Computed values

[PBEsol+SOC] nickel orthosilicate spinel: largest spin moment on one atom = 1.552 μB, largest orbital moment on one atom, in size = 0.156 μB [lab value: Ni2SiO4 (Pnma): ordered moment = 2.08 μB (for Ni, 2 K, neutron powder diffraction)]
[DFT-PBEsol] Sc4RuInGa2 (space group R-3m), neutral In-on-Sc antisite (8-fold site), 32-atom cell, from the pure elements: formation energy = 1.63 eV
[DFT-HSE06] HfIn7Bi8 (space group No. 44), middle dopant pair (remark: doubtful: it includes the strain energy of another functional's geometry): interaction energy of the pair (negative for attraction) = -0.144 eV
[rVV10] Hf3Zr2S4Se6 (space group Cm), sheet, 2 layers (remark: doubtful): electron effective mass = 0.39 m_e
[HSE06+SOC] AcSCl (space group No. 216): calculated widest gap near the Fermi level = 4.683 eV, calculated gap between filled and empty levels = 4.683 eV
[v2-sregTM] TaRu3, (0001)-cut slab, approximately 9 Å thick: work function = 4.67 eV
[DFT (LDA)] 2H-niobium diselenide: density of states within about 0.4 eV of the Fermi level = 0.740 states/eV per atom
[DFT-r2SCAN] Hf4Ta2Al3C3 (space group No. 15), point defect V(Al)⁰ (site 1 of 2), supercell size: 24 atoms, reference: pure elements: formation energy = 3.17 eV
[PBEsol+D3(BJ)] NaCuC2 (space group No. 123), (110) surface, d_slab = 15.8 Å (remark: doubtful: it includes the strain energy of another functional's geometry): surface energy = 0.36 J/m2
[DFT-r2SCAN] Cu2Al (space group P-3m1), (11-20) surface, 8.2 Å film (remark: doubtful): density of states within about 0.2 eV of the Fermi level = 0.376 states/eV per atom
[PET-MAD-S 1.6 (machine-learned potential)] zinc germanium nitride (ZnGeN2) (space group No. 160) (remark: without LO-TO splitting): highest zone-center phonon = 800 cm-1 [lab value: ZnGeN2 (Pna21): highest zone-centre phonon = 785.9 cm⁻¹ (single crystal, polarized micro-Raman)]
[optB88-vdW] Y2IrRh3Ge4 (space group No. 21), point defect In(Ge) (next to 1 Ge and 4 Rh), 1 of 12 replaced (remark: doubtful: it includes the strain energy of another functional's geometry): substitution energy = 1.09 eV
[r²SCAN+rVV10] NbAlC (space group No. 129), (110) surface, d_slab = 4.4 Å: surface energy = 1.55 J/m2
[DFT (LDA)] Se18S8I (space group No. 1), far configuration: calculated widest gap near the Fermi level = 0.516 eV, calculated gap between filled and empty levels = 0.000 eV
[rev-vdW-DF2] H2AlCl5 (space group No. 1): lattice constant a = 5.120 Å, lattice constant b = 6.365 Å, lattice constant c = 6.511 Å, density = 1.888 g/cm³, mean distance to the nearest neighbour = 1.695 Å, mean distance from Al to its 4 nearest neighbours = 2.176 Å
[DFT-PBEsol] Zr3Pd3GeSi2 (space group No. 44) (remark: doubtful): electron effective mass = 0.69 m_e
[DFT-HSE06] CuInSn (space group R-3m), neutral H interstitial, 24-atom cell: density of states within about 0.4 eV of the Fermi level = 0.294 states/eV per atom
[DFT-r2SCAN] Mg3Bi2 (space group R-3c), (0001) surface, 14.3 Å film: ionization potential = 5.33 eV
[DFT-PBEsol] Ca4MgSn3 (space group C2/c), neutral Ca-on-Sn antisite (next to 8 Ca and 2 Sn), 32-atom cell, from the pure elements (remark: doubtful): formation energy = 1.59 eV
[SCAN] AgAl5Se8 (space group P-42m) (remark: doubtful: it includes the strain energy of another functional's geometry): formation energy = -0.89 eV/atom
[DFT (LDA)] Y4Au3Zn (space group No. 123), (110) surface, d_slab = 12.6 Å: density of states within about 0.2 eV of the Fermi level = 0.794 states/eV per atom
[r²SCAN+rVV10] HfCoSi (space group P4/nmm), neutral Hf vacancy, 24-atom cell, from the pure elements: formation energy = 4.35 eV
[SOGGA] monoclinic barium orthotitanate, point defect Bi(Ba) (8-fold site), 1 of 8 replaced: net spin moment of the cell = 0.999 μB, largest spin moment on one atom = 0.372 μB
[BLYP] WRu2Zn (space group No. 225), (110) surface, d_slab = 4.3 Å (remark: doubtful: it includes the strain energy of another functional's geometry): surface energy = 1.74 J/m2